First-principles data

LaYAl2O6 (R32) by PBE -> m_e* 1.32 m0
Ge3SiO8 (R-3), +2.4% biaxial strain in the (0001) plane by PBEsol -> m_e* 0.17 m0
Hf₂O₁₂Si₂SnZr (#5), -3% [010] uniaxial strain, lateral dimensions fixed by LDA -> m_e* 0.84 m0
C₂SiTi (#186) by PBEsol -> m_e* 1.13 m0
HfO₉Pb₃Ti₂ (#65) by r²SCAN (remark: doubtful) -> m_e* 0.79 m0
ordered Cd₀.₂₅Zn₀.₇₅O (#12) by PBEsol -> m_e* 0.17 m0
BaKNbO₆Pb (#216) by PBEsol -> m_e* 0.28 m0
titanium orthosilicate (TiSiO₄) (#3) by r²SCAN -> m_e* 1.79 m0
BaCClNS (#11) by PBEsol (remark: doubtful) -> m_e* 1.41 m0
ordered Ge₀.₂Si₀.₈C (#119) by GFN1-xTB (tight binding) -> m_e* 0.42 m0
ordered Si₂.₂₅Ge₀.₇₅N₄ (#1) by optB86b-vdW -> m_e* 0.50 m0
antifluorite lithium telluride by r²SCAN -> m_e* 0.35 m0
KSn4P3O12 (R3c), -1.2% biaxial strain in the (0001) plane by revTPSS -> m_e* 1.96 m0
S₅Ta₂ (#55) by r²SCAN -> m_e* 0.46 m0
monoclinic AlGaO₃ (#12) by PBEsol -> m_e* 0.32 m0
ordered In₀.₆Ga₀.₄P (#119), ε_[100] = -1.2%, uniaxial by LDA -> m_e* 0.08 m0
rock salt silver chloride (#225), (111)-plane biaxial strain: +1.6% by PBE+D3(BJ) -> m_e* 0.27 m0; vs experimental value: unstrained AgCl (Fm-3m): electron mass 0.43 m_e
N₈Si₃Zr₃ (#146), ε_[0001] = +1%, uniaxial by PBE -> m_e* 0.96 m0
cubic STO by LDA (VWN) -> m_e* 0.53 m0; vs experimental value: electron mass 1.5 mₑ (a cyclotron mass, at a low temperature, by quantum oscillations, on electron-doped single crystals)
inverse spinel magnesium orthostannate (#74), +3% shear deformation between [010] and [001] by PBE+D3 -> m_e* 0.29 m0
GeSi5C6 (P3m1), on the lattice of PbSi5C6 by GFN1-xTB (tight binding) -> m_e* 0.69 m0
ordered W₀.₅Mo₀.₅S₂, ultrathin sheet, +1% in-plane biaxial strain by r²SCAN -> m_e* 0.35 m0
GaN₂Y (#156) by PBE -> m_e* 0.13 m0
MgCr2O4 (Fd-3m), -0.8% uniaxial strain along [111] by PBEsol (remark: not the ground state) -> m_e* 0.99 m0
ClGePYb (#160) by rev-vdW-DF2 -> m_e* 0.39 m0
Mn₃O₇Zn (#148) by PBEsol (remark: doubtful) -> m_e* 4.89 m0
ordered W₀.₅Mo₀.₅Te₂ (#187) by rev-vdW-DF2 -> m_e* 0.46 m0
ordered Cd₀.₅Zn₀.₅Ga₂O₄ (#216), (110) plane strained biaxially by -3.6%, remaining dimensions unchanged by LDA -> m_e* 0.25 m0
silicon tetrabromide (SiBr₄) (#14), +1.5% [001] uniaxial strain, lateral dimensions fixed by LDA -> m_e* 0.67 m0
GeSb₂Se₂Te₂, ultrathin sheet, -0.75% in-plane biaxial strain by PBEsol (remark: doubtful) -> m_e* 0.13 m0
HfS₈SnZr₂ (#82), under an applied pressure of 4 GPa by PBE -> m_e* 0.51 m0
Hf3PtS8 (R-3m) by PBE -> m_e* 0.42 m0